Computed values

Q: What does an optimally tuned hybrid (PBE-based) give for Ag2Ga2TeS3 in C2?
A: The tuned share of exact exchange at short range is 30.9 % and the spread of the Wannier function that it's tuned on is 3.06 Å².

Q: What does r2SCAN give for Ni5Fe in C2/m?
A: The mean energy of a set of vacancies is 1.60 eV.

Q: What does r2SCAN+rVV10 give for BeAg2SiTe4 in I-4?
A: The computed least direct gap is 1.40 eV.

Task: estimate the r2SCAN result for Al2Ti5 (010) in C2/m.
Answer: work function 3.72 eV

Task: estimate the r2SCAN+rVV10 result for α-germanium(IV) nitride.
Answer: electrons' least distance to the next band, among the states near their edge 1.54 eV, electron mass in the lightest direction 0.26 mₑ, electron mass in the heaviest direction 0.27 mₑ, distance from the electrons' edge to the other spin's 0.00 eV, electrons' distance to the next band at their edge 1.65 eV and holes' least distance to the next band, among the states near their edge 0.37 eV

Task: estimate the r2SCAN+rVV10 result for Bi2MgTiO6 in R3.
Answer: density 7.86 g/cm³, energy above competing phases 6 meV/atom and cohesive energy 5.19 eV/atom

Q: What does HSE06 give for Sc2Ge2O7 in P21/m?
A: The computed band gap is 5.41 eV.

Q: What does r2SCAN+rVV10 give for Ba2GeSe4 (011) in P21/m?
A: The surface energy is 0.39 J/m2.

Task: estimate the r2SCAN result for BaGaBO3F2 in P63/m.
Answer: volume 12.4 Å³/atom
Measurements on it find a volume of 12.54 Å³/atom (diffraction).

Task: estimate the r2SCAN+U result for Mo15Y16O48Se in P-1.
Answer: density 6.19 g/cm³ and energy above competing phases 70 meV/atom

Q: What does r2SCAN+U give for tetragonal strontium nickel tungstate (100)?
A: The adsorption energy of CO on a metal or metalloid ion is -0.31 eV.

Task: estimate the HSE06+D3 result for Na2ZrCl6 (sodium zirconium chloride) in R-3.
Answer: computed least direct gap 4.95 eV, computed band gap with spin-orbit coupling 4.89 eV, density 2.60 g/cm³ and energy above competing phases -19 meV/atom
Measurements on Na2ZrCl6 (P-3m1) find a density of 2.43 g/cm³ (298 K).

Task: estimate the r2SCAN result for SnTi3O8 in P2.
Answer: computed band gap 2.84 eV

Task: estimate the r2SCAN result for HfOS in P4/nmm.
Answer: volume 13.5 Å³/atom

Q: What does r2SCAN+U give for Ta2UO7 in Imma (remark: the crystal is unstable)?
A: The energy to give off O2 is 5.74 eV per molecule.

Task: estimate the r2SCAN+rVV10 result for the (11-20) surface of Li2Mg3Si2 in R3m.
Answer: surface energy 0.93 J/m2